First-principles data

Compound; Space group; Case; experimental value; Method; Remark; Theoretical E_gap [eV]
ZrTiTe3; P21/m; (010) slab, 5.7-Å-thick slab; -; HSE; -; 0.34
SrCuSn2; Cmcm; (001) surface, 6.8 Å film; -; r²SCAN; -; 0.00
YScSe2; R3m; -; -; HSE; -; 0.00
BaY2S3; C2/m; -; -; TM; -; 0.00
ZrV2Te6; C2/m; -; -; HSE06+D3(BJ); -; 0.00
Ba3LaY3O9; R3; -; -; mBEEF; doubtful: the cells may differ in a second way, such as a distortion that only some of them made, so their differences needn't come from the stated change; 4.47
CuAsSe2; -; (100) film, about 8 Å thick (on the ordered crystal's own axes), with P for the outermost As; -; HISS; -; 1.10
ZrSe2I2; C2/m; -; -; HSE06+D3; -; 2.01
Tl2ReCl6; Fm-3m; (111) slab, 5.6-Å-thick slab; -; HISS; not the ground state; 3.55
AsP; P3m1; -; AsP (alloy, Cmce): band gap 0.23 eV (FTIR absorption); r²SCAN; -; 0.00
CaHgBr2; R-3m; (11-20) slab, 6.2-Å-thick slab; -; GGA-PBEsol; -; 3.14
SrZrPd2; P4/mmm; (110) slab, 4.8-Å-thick slab; -; HISS; -; 0.00
CaTl2PbBr6; R3; -; -; GGA-PBEsol; -; 3.37
Pd7In3; C2/m; -; -; GGA-PBEsol; -; 0.00
CaPb2SnTe4; P4/mmm; -; -; r²SCAN; -; 0.99
BaAg2Sn2; I4/mmm; (100) slab, 7.2-Å-thick slab; -; HSE; -; 0.00